Compound, Space group, Case, Method, Remark, Result, experimental value
InN, F-43m, "(110) surface, 8.8 Å film", PBE+D3(BJ), doubtful: it includes the strain energy of another functional's geometry, surface energy 1.6 J/m2, -
(001)-oriented Ni3Pd2 surface, Immm, film thickness 6.8 Å, DFT-PBE, -, mean distance to the nearest neighbour 2.490 Å; distance between the film's outermost nuclei 5.081 Å; shortest distance between two atoms 2.420 Å, -
Pt2Bi3Sb, R-3, "Cd substituting for Sb, 1 in 4", DFT-PBEsol, -, substitution energy 1.2 eV, -
Al2YInN4, P-42m, "point defect C_N, C doping level: 12.5%", DFT-PBEsol, -, net spin moment of the cell 1 μB; largest spin moment on one atom 0.437 μB, -
(010)-oriented orthorhombic MgSiN2 surface, Pna2_1, film thickness 6.5 Å, rev-vdW-DF2, -, theoretical smallest direct gap 2.971 eV, "MgSiN2 (Pna21): smallest direct gap = 6.35 eV (film, optical transmittance)"
cubic diamond (C), -, "neutral point defect H_i, supercell size: 32 atoms", PBE0, doubtful, theoretical widest gap near the Fermi level 2.295 eV, "undoped C (diamond, Fd-3m): band gap = 5.4 eV (0 K)"
ZrTe2, P-3m1, "I substituting for Te, under -0.75% of biaxial strain in the (0001) plane, 1 in 18", DFT (LDA), doubtful: it includes the strain energy of another functional's geometry, substitution energy -0.9 eV, -
GaAlP2, P3m1, "neutral Ga vacancy, 36-atom cell", DFT-PBE, -, net spin moment of the cell 1.073 μB; largest spin moment on one atom 0.173 μB, -
GaInN2, -, "film, in (010) orientation,, thickness ≈ 12 Å, indices referred to the ordered cell", DFT-PBEsol, -, theoretical band gap 0.5 eV, -
Ni3Mg2P, R-3m, -, DFT-PBEsol, -, density of states within about 0.4 eV of the Fermi level 0.486 states/eV per atom, -
(100)-oriented NbTaN2 surface, Imm2, film thickness 4.4 Å, PET-MAD-S 1.6 (machine-learned potential), -, surface energy 3.3 J/m2, -
GaS, P-6m2, "nanosheet, 1L", PBE+D4, -, ionization energy 6.3 eV, GaS (P63/mmc): ionisation energy = 6.5 eV
NiPdGe, P4/nmm, -, DFT-PBE, -, density of states within about 0.4 eV of the Fermi level 0.230 states/eV per atom, -
TiZrBa2O6, Fm-3m, "point defect F_O, site fraction 1/24", DFT-r2SCAN, doubtful, substitution energy -0.2 eV, -
SnZrS4, P2/m, -, DFT-r2SCAN, doubtful: it includes the strain energy of another functional's geometry, formation energy -1.1 eV/atom, -
theta-Al2Cu, I4/mcm, -, EAM (force field), -, volume 16 Å³/atom, volume = 14.96 Å³/atom (diffraction)
Fe2Co, Fmmm, "(001) surface, 12.1 Å film", DFT-PBE, -, net magnetic moment 2.3 μB/atom, -
Ti3ZrO8, Cm, "neutral point defect Li_i, vs. pure elements, 36 atoms/cell", r2SCAN+rVV10, doubtful: it includes the strain energy of another functional's geometry, formation energy -1.6 eV, -
(100)-oriented CaBa2B2O6 surface, C2/m, film thickness 4.2 Å, PBE+D3(BJ), doubtful: it includes the strain energy of another functional's geometry, surface energy 1.2 J/m2, -
In3Se2S, Cm, "nanosheet, 2 layers thick", HSE06@PBE, -, theoretical smallest direct gap 1.818 eV, -
AlIn5P6, Pm, -, PET-OMat-S (machine-learned potential), -, volume 25 Å³/atom, -
cubic perovskite CsCdBr3, Pm-3m, -, DFT-PBEsol, -, theoretical widest gap near the Fermi level 0.683 eV; theoretical gap between filled and empty levels 0.683 eV, CsCdBr3 (P63/mmc): optical gap = 4.1 eV (experimental value quoted from earlier work)
Sn3Sc, P6_3/mmc, -, WC, -, density of states within about 0.4 eV of the Fermi level 0.604 states/eV per atom, -
(11-20)-oriented Hf2P2S surface, P-3m1, film thickness 5.6 Å, DFT-PBEsol, -, mean distance to the nearest neighbour 2.414 Å; distance between the film's outermost nuclei 4.221 Å; shortest distance between two atoms 2.249 Å, -